TaMo5 in Cmmm, #65, (001) plane strained biaxially by +2%; GGA-PBE; computed E_gap 0.00 eV
BaPbZr2O6 in Amm2, #38; SevenNet-0 (machine-learned potential); atomic volume 15.3 Å3/atom
TaTe2 in P63mc, #186; PW91; density of states within about 0.4 eV of the Fermi energy 0.682 states/eV per atom
ordered Sc0.75In0.25N in C2/m, #12, (001) plane strained biaxially by -1.5%; GGA-PBEsol; atomic volume 11.3 Å3/atom
ordered NiGe0.25Si0.75 in R3, #146; SCAN; density of states within about 0.2 eV of the Fermi energy 0.325 states/eV per atom
Ag2PbGeO4 in P-3m1, #164, at p = 6 GPa; r²SCAN; density of states within about 0.2 eV of the Fermi energy 0.343 states/eV per atom
MnS in P63/mmc, #194, at p = 7.5 GPa; GGA-PBE; density of states within about 0.2 eV of the Fermi energy 0.430 states/eV per atom; max. atomic spin moment m_s 2.293 μ_B; vs expt.: MnS (Fm-3m) at ambient pressure: ordered moment = 4.54 μB (powder, for Mn, 4.2 K, neutron diffraction)
Mg3CdO4 in Pm-3m; r²SCAN; Voigt-Reuss-Hill Poisson ratio ν_VRH 0.250; longitudinal sound speed in the polycrystalline material 7.698 km s⁻¹; speed of sound (shear waves, polycrystal) 4.444 km s⁻¹; θ_D from the mean sound velocity 668.7 K
ordered Ga0.5Al0.5Se0.75S0.25 in P3m1, #156; HSE06@PBE; computed E_gap 1.73 eV
ordered W0.75Mo0.25O3 in Pmm2, #25, +1.5% uniaxial strain parallel to [001]; GGA-PBEsol (remark: doubtful); electron effective mass m* 0.23 mₑ
TiVO4 in C2/c, #15; HSE06+D3(BJ)-ATM; magnetic moment per atom 0.17 Bohr magnetons per atom
TaNb2TiC3 in R3m, #160; MACE-MPA-0 (machine-learned potential); compression modulus 236 GPa
B4P2AsSb in Pmm2, #25, +2% uniaxial strain parallel to [001]; r²SCAN; lowest ω_opt(Γ) (< 0 if imaginary) 139.8 cm^-1
ordered CdSe0.5S0.5 in F-43m, #216; revPBE (remark: doubtful: it includes the strain energy of another functional's geometry); configurational energy (P-4m2 ordering taken as zero) 1.571 meV atom⁻¹
PbSiGe2 in P3m1, -0.75% uniaxial strain along [0001]; r²SCAN; computed E_gap 0.00 eV
ordered W0.5Mo0.5O3 in Cmm2, #35; HSE06@PBE; computed E_gap 2.74 eV